## rubidium hexafluorozirconate (Rb<sub>2</sub>ZrF<sub>6</sub>) (P-3m1)
LDA results
atomic volume: 15.7 Å^3/atom
observed: volume 17.60 Å³/atom (diffraction)

## ZrGeTe<sub>4</sub> (Cmc2<sub>1</sub>), structure relaxed with r2SCAN+rVV10
QSGW results
calculated E<sub>g</sub>^dir: 1.00 eV

## A15 trichromium silicide
r2SCAN+rVV10 results
formation energy: -0.18 eV atom⁻¹
observed: formation enthalpy -30 kcal/mol (298 K)

## rock-salt baria (Fm-3m)
MS2 results
formation energy: -2.60 eV atom⁻¹
observed: formation enthalpy -133.5 kcal/mol, or -2.895 eV/atom (298 K)

## dolomite calcium magnesium dicarbonate (R-3)
optB86b-vdW results
c<sub>33</sub>: 111 GPa
c<sub>44</sub>: 41.8 GPa
c<sub>66</sub>: 68.0 GPa
observed: C33 112.8 GPa (ultrasonic), C44 39.8 GPa (dolomite, 298 K)

## CdMoTeO6 (P-421m)
GGA-PBE results
atomic volume: 15.0 Å^3/atom
observed: volume 14.07 Å³/atom (293 K, diffraction)

## hexagonal nickel sulphide
rev-vdW-DF2 results
incompressibility: 143 GPa
observed: bulk modulus 156 GPa (NiAs type, isothermal, powder XRD)

## tetragonal gadolinium dicarbide
HSE06+D3 results
formation energy: -0.22 eV atom⁻¹
observed: formation enthalpy -101.2 kJ/mol (298 K, solid-state galvanic cell)

## NiLa (Cmcm)
PBE+D3 results
atomic volume: 21.9 Å^3/atom

## CsDyCdSe3 (Cmcm)
revTPSS results
formation energy: -1.43 eV atom⁻¹

## InCsCl<sub>3</sub> (I4/m)
r2SCANh results
formation energy: -1.75 eV atom⁻¹

## cubic gallium monophosphide
MS2 results
long-wavelength transverse optical (TO) phonon frequency: 366 cm⁻¹
observed: zone-centre TO phonon 45 meV, or 363 cm⁻¹ (zincblende, 298 K)

## spinel zinc chromite
HSEsol results
a: 8.245 angstrom
observed: a = 8.352 Å (zincochromite, spinel type)

## Fe<sub>3</sub>Y (R-3m)
r2SCAN0 results
magnetic moment per atom: 1.90 μB/atom
observed: saturation moment per atom 1.25 μB

## YAG (yttrium aluminium garnet)
LDA results
a: 11.879 angstrom
observed: a = 12.01 Å (cubic, 300 K)

## sodium trihydrogen selenite (NaH<sub>3</sub>Se<sub>2</sub>O<sub>6</sub>) (P2<sub>1</sub>/c)
SCAN results
atomic volume: 11.7 Å^3/atom

## layered caesium antimony iodide, structure relaxed with r2SCAN+rVV10
HSE results
calculated E<sub>gap</sub>: 1.83 eV
observed: band gap 1.95 eV (layered polymorph, powder, UV-vis reflectance)

## barite (barium sulphate)
PBE+D3 results
high-frequency dielectric constant ε<sub>∞</sub>: 2.86

## Ni<sub>31</sub>Si<sub>12</sub> (P321)
HSE results
c<sub>33</sub>: 298 GPa
c<sub>44</sub>: 64.9 GPa
c<sub>66</sub>: 69.2 GPa

## pyrite-type NiS2 (Pa-3)
vdW-DF2 results
c<sub>33</sub>: 114 GPa
c<sub>44</sub>: 46.8 GPa
c<sub>66</sub>: 46.8 GPa

## B20 cobalt monosilicide
B3LYP results
atomic volume: 10.8 Å^3/atom

## Laves phase Bi<sub>2</sub>Cs
HSE06+D3 results
atomic volume: 35.7 Å^3/atom

## defect chalcopyrite mercury indium selenide
GGA-PBEsol results
atomic volume: 28.2 Å^3/atom
observed: volume 28.00 Å³/atom (diffraction)

## Nb<sub>2</sub>Co<sub>4</sub>O<sub>9</sub> (P-3c1)
HSE results
formation energy: -2.10 eV atom⁻¹

## Fe<sub>4</sub>O<sub>5</sub> (Cmcm)
r2SCAN0 results
a: 2.858 angstrom
cell length b: 9.851 angstrom
cell parameter along the c axis: 12.514 angstrom
observed: a = 2.892, b = 9.798, c = 12.583 Å (Fe4O5-I, CaFe3O5-type orthorhombic, single crystal, 293 K, single-crystal XRD, on the paper's own axes)

## monoclinic Ni<sub>3</sub>Ta
r²SCAN results
atomic volume: 12.0 Å^3/atom
observed: Ni3Ta (Pmmn): volume 12.22 Å³/atom (diffraction)

## neighborite (sodium magnesium trifluoride)
GGA-PBE results
orientation-averaged shear modulus G: 40.9 GPa
Young's modulus (isotropic average): 102 GPa
polycrystalline Poisson's ratio ν: 0.248
c<sub>11</sub>: 127 GPa
c<sub>12</sub>: 39.3 GPa
c<sub>13</sub>: 44.9 GPa
observed: shear modulus 46.7 GPa (perovskite, 298 K, Voigt-Reuss-Hill average)

## manganese bismuth telluride (Bi<sub>2</sub>MnTe<sub>4</sub>) (R-3m)
vdW-DF-cx results
remark: without LO-TO splitting
highest Γ-point phonon frequency: 150 cm⁻¹

## CaC2-type lutetium dicarbide
rev-vdW-DF2 results
formation energy: -0.24 eV atom⁻¹
observed: formation enthalpy -117 kJ/mol, or -0.404 eV/atom (298 K)

## plumbous fluoride (PbF<sub>2</sub>) (Fm-3m)
OFR2 results
atomic volume: 17.0 Å^3/atom
observed: volume 17.46 Å³/atom (diffraction)

## hausmannite (manganomanganic oxide)
rev-vdW-DF2 results
incompressibility: 129 GPa
observed: bulk modulus 137.4 GPa

## monoclinic dibarium titanate
revTPSS results
formation energy: -3.05 eV atom⁻¹
observed: formation enthalpy -2233.4 kJ/mol (monoclinic, 298 K)